{"compound": "monoclinic lanthanum monosilicate", "method": "r2SCAN meta-GGA", "largest principal value of the r2SCAN BTE lattice thermal conductivity tensor at 300 K [W/m·K]": 3.63}
{"compound": "magnesium hafnate (MgHfO₃)", "space_group": "R3c, rhombohedral", "method": "r2SCAN meta-GGA", "largest principal value of the r2SCAN BTE lattice thermal conductivity tensor at 300 K [W/m·K]": 13.54, "lattice heat conductivity over linear thermal expansivity (λ_lat/α) at 300 K with the r2SCAN functional [MW/m]": 1.64}
{"compound": "aluminum orthotantalate (AlTaO₄)", "space_group": "I4₁md, tetragonal", "system": "temperature: 300", "experiment": "AlTaO4 (C2/m): thermal conductivity = 3.9 W/(m K) (polycrystal, 94.5% dense, 298 K, laser flash with DSC heat capacity)", "method": "r2SCAN meta-GGA", "largest principal value of the r2SCAN BTE lattice thermal conductivity tensor at 300 K [W/m·K]": 10.93, "average lattice thermal conductivity κ_L at 300 K without isotope scattering (Boltzmann transport equation, r2SCAN) [W/m·K]": 10.85, "four-phonon scattering fraction for heat-carrying modes at 300 K from the Boltzmann transport equation with r2SCAN [%]": 5.2, "cutoff MFP giving half of the total lattice thermal conductivity at 300 K by the BTE with the r2SCAN meta-GGA [nm]": 38.1, "BTE-calculated LTC along the a axis at 300 K using r2SCAN [W/m·K]": 10.93, "κ_lat,b (300 K, BTE, r2SCAN) [W/m·K]": 10.93}
{"compound": "magnesium dioxide (MgO₂)", "space_group": "Pbca, orthorhombic", "system": "temperature: 300", "method": "r2SCAN meta-GGA", "largest principal value of the r2SCAN BTE lattice thermal conductivity tensor at 300 K [W/m·K]": 32.57, "average lattice thermal conductivity κ_L at 300 K without isotope scattering (Boltzmann transport equation, r2SCAN) [W/m·K]": 33.33, "four-phonon scattering fraction for heat-carrying modes at 300 K from the Boltzmann transport equation with r2SCAN [%]": 5.8, "cutoff MFP giving half of the total lattice thermal conductivity at 300 K by the BTE with the r2SCAN meta-GGA [nm]": 50.6, "BTE-calculated LTC along the a axis at 300 K using r2SCAN [W/m·K]": 32.57, "κ_lat,b (300 K, BTE, r2SCAN) [W/m·K]": 31.17}